DFT results

Calculations on rhombohedral NaLaIn2Br6 (R3, rhombohedral) with PET-OMAD-S (machine-learned potential) (remark: without LO-TO splitting) yield a highest zone-center phonon frequency of 145 cm-1.
With PET-MAD-S 1.6 (machine-learned potential), we obtain for tetragonal Zr2Ag3 (P4/nmm, tetragonal) (+2% biaxial strain parallel to (100), zero out-of-plane strain) (remark: without LO-TO splitting) a highest zone-center phonon frequency of 189 cm-1.
Calculations on monoclinic Sr3Al2As4 (C2/c, monoclinic) (-0.75% biaxial strain parallel to (100)) with PBEsol (remark: without LO-TO splitting) yield a highest zone-center phonon frequency of 348 cm-1.
Calculations on orthorhombic MoNi (Pmma, orthorhombic) with MACE-MPA-0 (machine-learned potential) (remark: without LO-TO splitting) yield a highest zone-center phonon frequency of 201 cm-1.
Calculations on Ca2InGaN2 (P4mm) (at 3 GPa) with PBEsol (remark: without LO-TO splitting) yield a highest zone-center phonon frequency of 706 cm-1.
With r2SCAN, we obtain for monoclinic Te3SeO8 (C2, monoclinic) (remark: without LO-TO splitting) a highest zone-center phonon frequency of 816 cm-1.
With PBEsol, we obtain for TiS (P63/mmc) (-1.6% biaxial strain in the (10-10) plane) (remark: without LO-TO splitting) a highest zone-center phonon frequency of 378 cm-1.
With PBEsol, we obtain for trigonal LuAl2Si2 (P-3m1, trigonal) (+0.8% biaxial strain parallel to (0001)) (remark: without LO-TO splitting) a highest zone-center phonon frequency of 375 cm-1.
With SevenNet-0+D3(BJ) (machine-learned potential), we obtain for InS (R-3m) (+4.5% shear strain between [11-20] and [0001]) (remark: without LO-TO splitting) a highest zone-center phonon frequency of 307 cm-1. Experimentally, unstrained InS (Pnnm) has a highest zone-centre phonon of 317.6 cm⁻¹ (single crystal, 300 K, Raman scattering).
Calculations on Ga3AlAs2Sb2 (Pmm2) (+1.6% biaxial strain in the (100) plane) with r2SCAN (remark: without LO-TO splitting) yield a highest zone-center phonon frequency of 348 cm-1.
With PET-MAD-S 1.6+D3(BJ) (machine-learned potential), we obtain for CsRb2InI6 (R3) (remark: without LO-TO splitting) a highest zone-center phonon frequency of 132 cm-1.
With r2SCAN, we obtain for rhombohedral NaVCl6 (R-3, rhombohedral) (remark: without LO-TO splitting) a highest zone-center phonon frequency of 345 cm-1.
Calculations on monoclinic ordered TaGe0.5Si1.5 (Cm, monoclinic) with PBEsol (remark: without LO-TO splitting) yield a highest zone-center phonon frequency of 337 cm-1.
With PBEsol, we obtain for rhombohedral ordered KBr0.5I0.5 (R-3m, rhombohedral) (remark: without LO-TO splitting) a highest zone-center phonon frequency of 136 cm-1.
With HSE06, we obtain for orthorhombic Al4N3Sb (Pmm2, orthorhombic) (at the lattice parameters of Al4N3As) (remark: without LO-TO splitting) a highest zone-center phonon frequency of 731 cm-1.
With r2SCAN, we obtain for monoclinic PtTe5 (P2/m, monoclinic) (shear strain of +2.25% between the [010] and [100] directions) (remark: without LO-TO splitting) a highest zone-center phonon frequency of 161 cm-1.
With r2SCAN, we obtain for Mg2SnSe4 (I-42m) (on the lattice of Mg2GeSe4) (remark: without LO-TO splitting) a highest zone-center phonon frequency of 293 cm-1.
Calculations on cubic YCo4Ga (F-43m, cubic) (uniaxially strained by -1% along [001]) with PET-OMat-S (machine-learned potential) (remark: without LO-TO splitting) yield a highest zone-center phonon frequency of 299 cm-1.
Calculations on rhombohedral ordered Cd0.25Zn0.75S (R3m, rhombohedral) (under 0.5 GPa) with r2SCAN (remark: without LO-TO splitting) yield a highest zone-center phonon frequency of 347 cm-1.
Calculations on tetragonal Rb2NaNbSe4 (I-42m, tetragonal) with SevenNet-0 (machine-learned potential) (remark: without LO-TO splitting) yield a highest zone-center phonon frequency of 291 cm-1.
With EAM (force field), we obtain for Ta5Au (Cmmm) (remark: doubtful: it relaxed to a cell whose proportions differ from the given one's by over 8%; without LO-TO splitting) a highest zone-center phonon frequency of 152 cm-1.
With SevenNet-l3i5+D3(BJ) (machine-learned potential), we obtain for Mg2CdHgTe4 (P3m1) (+1% biaxial strain in the (0001) plane) (remark: without LO-TO splitting) a highest zone-center phonon frequency of 240 cm-1.
Calculations on tetragonal Cs2Li4Br5Cl (I-42m, tetragonal) (under 1 GPa) with LDA (remark: without LO-TO splitting) yield a highest zone-center phonon frequency of 447 cm-1.
With MACE-MPA-0 (machine-learned potential), we obtain for orthorhombic TaZr2TiN4 (Cmmm, orthorhombic) (remark: without LO-TO splitting) a highest zone-center phonon frequency of 539 cm-1.